At the PBEsol level, wurtzite AlAs (P63mc) (+2.4% uniaxial strain along [0001]) shows an atomic volume of 23.3 Å3/atom. Experiment gives unstrained AlAs (F-43m) a volume of 22.67 Å³/atom (diffraction).
At the r2SCAN50+SOC level, Be₂Si₂Bi₃Sb (C2, monoclinic) shows an atomic volume of 25.5 Å3/atom.
According to PBEsol, the manganese zinc telluride MnZn₃Te₄ (P4̄2m, tetragonal) (+1.6% biaxial strain parallel to (110)) has an atomic volume of 28.8 Å3/atom.
At the LDA level, Ag2HgGeSe3Te (Cm) (at 3 GPa) shows an atomic volume of 24.2 Å3/atom.
According to LDA, BaSrPd2Ga2 (P-3m1) (remark: doubtful: it relaxed to a cell whose proportions differ from the given one's by over 8%) has an atomic volume of 23.8 Å3/atom.
According to r2SCAN, the potassium lithium strontium phosphide K₂Li₂SrP₂ (R3̄m, rhombohedral) has an atomic volume of 30.6 Å3/atom.
According to HSE12s, Hf₄W intermetallic (I4/m, tetragonal) has an atomic volume of 21.5 Å3/atom.
At the HSE06 level, In₂Ga₂AsP₃ (R3m, rhombohedral) (P = 1 GPa) shows an atomic volume of 23.6 Å3/atom.
According to PBEsol+D3(BJ), AlN (R3m) has an atomic volume of 10.3 Å3/atom. Experiment gives AlN (P63mc) a volume of 10.43 Å³/atom (diffraction).
According to r2SCAN, BeZn3Te4 (I-42m) has an atomic volume of 27.0 Å3/atom.
At the r2SCAN level, VPdS2 (R-3m) shows an atomic volume of 16.0 Å3/atom.
At the r2SCAN level, NbPdSi (P-62m) shows an atomic volume of 15.1 Å3/atom.
At the r2SCAN+D4 level, the calcium cadmium silicide CaCdSi (Cmcm, orthorhombic) shows an atomic volume of 23.2 Å3/atom.
According to SevenNet-l3i5 (machine-learned potential), SrZn3In (I4mm) has an atomic volume of 23.0 Å3/atom.
At the PET-OMat-S+D3(BJ) (machine-learned potential) level, chalcopyrite Ga₀.₅Al₀.₅As shows an atomic volume of 22.9 Å3/atom.
At the PBEsol level, BaPbHgO₂Br₂ (Cm, monoclinic) shows an atomic volume of 24.2 Å3/atom.